Computed values

We ran rVV10 on C6H18Cr2N12 [R-3] (-0.8% uniaxial strain along [1-100]) and found that its magnetization M is 0.16 μB/atom.
We ran DFT-r2SCAN on VTi₃O₈ [No. 21] ((100) plane strained biaxially by -0.75%) and found that its magnetization M is 0.08 μB/atom.
We ran rev-vdW-DF2 on Ni₅Fe₂Mo [No. 139] (remark: doubtful) and found that its magnetization M is 0.68 μB/atom.
When NiFe₃Si₄ [No. 146] (under 5 GPa) is calculated with LAK, the magnetization M is 0.27 μB/atom.
We ran rev-vdW-DF2 on AlCuCoRu [No. 99] (shear strain of +4.5% between the [001] and [110] directions) and found that its magnetization M is 0.37 μB/atom.
When Al₄Fe₅Cr [No. 123] (uniaxial strain ∥ [001]: +0.75%) is calculated with DFT-PBEsol (remark: doubtful), the magnetization M is 0.14 μB/atom.
We ran DFT-HSE06 on Mg2Al2MnS6 [C2/m] and found that its magnetization M is 0.45 μB/atom.
When Mn2CuPdNi2 [P4/mmm] (at 4 GPa) is calculated with DFT (LDA), the magnetization M is 1.45 μB/atom.
We ran DFT-HSE06 on GaCoRbF₆ [No. 163] and found that its magnetization M is 0.33 μB/atom.
When A-type Gd₂O₃ is calculated with DD-r2SCANH, the magnetization M is 2.80 μB/atom.
We ran r2SCAN-L on CoBaC₂O₆ [No. 166] and found that its magnetization M is 0.30 μB/atom.
We ran DFT-PBEsol on CrRbSe₂O₈ [No. 147] (lattice fixed to that of RbCrS₂O₈) and found that its magnetization M is 0.25 μB/atom.
We ran DFT-HSE06 on RhCo7 [P-6m2] (-2.4% biaxial strain in the (11-20) plane) and found that its magnetization M is 1.81 μB/atom.
When Mn5Ge [R32] is calculated with DFT-PBEsol (remark: not the ground state), the magnetization M is 0.30 μB/atom.
We ran DFT-r2SCAN on InCuFe2S4 [I-42m] and found that its magnetization M is 0.00 μB/atom.
We ran WC on Co3Al2Se6 [R3] (spins 120° order) and found that its magnetization M is 0.00 μB/atom.
We ran TM on CrNbP [No. 189] and found that its magnetization M is 0.00 μB/atom.
We ran DFT-PBEsol on Ba3Ni2O5 [Immm] and found that its magnetization M is 0.07 μB/atom.
We ran HISS on Pt6Ni5Si [Cmmm] (remark: doubtful: the run may have ended in a false, metastable or unconverged electronic or spin state) and found that its magnetization M is 0.52 μB/atom.
We ran DFT-PBEsol on Mn₆HgTe₇ [No. 119] (lattice fixed to that of HgZn₆Te₇) and found that its magnetization M is 2.02 μB/atom.
We ran DFT (LDA) on Al₂CuRh₄Cr [No. 123] and found that its magnetization M is 0.26 μB/atom.
We ran DFT-PBEsol on CaFeTeO6 [P312] (spins parallel) and found that its magnetization M is 0.22 μB/atom.
When Co2AgCu [R-3m] (spins parallel) is calculated with WC, the magnetization M is 0.84 μB/atom.
In the lab, Fe3Ge (cubic, Pm-3m) shows a saturation moment per atom of 1.65 μB. We ran optB86b-vdW+SOC on L12 Fe₃Ge (up-up-down spin configuration) and found that its magnetization M is 0.44 μB/atom.
When PdCr₂Se₆ [No. 162] (under 2 GPa) is calculated with DFT-HSE06, the magnetization M is 0.56 μB/atom.
We ran r2SCAN+SOC on AlVIr₂ [No. 225] (lattice fixed to that of Mn₂VAl) and found that its magnetization M is 0.49 μB/atom.
We ran DFT-HSE06 on Ag₃TiZr₂ [No. 123] (lattice fixed to that of Zr₂TiZn₃) and found that its magnetization M is 0.53 μB/atom.
When MnSi (P213) is measured, the saturation moment per atom is 0.2 μB (cubic B20, single crystal, SQUID magnetometry). We ran r2SCAN+rVV10 on FeSi-type MnSi and found that its magnetization M is 1.01 μB/atom.
When Au₅Co [No. 12] is calculated with DFT-r2SCAN, the magnetization M is 0.35 μB/atom.
When MnV5B8 [C2] (-1% biaxial strain in the (100) plane) is calculated with DFT-PBEsol (remark: doubtful), the magnetization M is 0.02 μB/atom.
We ran r2SCAN+rVV10 on FeBr3 [R-3] (remark: not the ground state) and found that its magnetization M is 1.25 μB/atom.
We ran OFR2 on Al₄Co₃Fe [No. 123] and found that its magnetization M is 0.03 μB/atom.